How well do first-principles methods describe C7H5BrO3 (P-1)?

Volume. Calculations give 10.9 Å³/atom with r2SCAN+rVV10. Measurements give 11.36 Å³/atom (120 K, diffraction) and 11.01 Å³/atom (173 K, diffraction).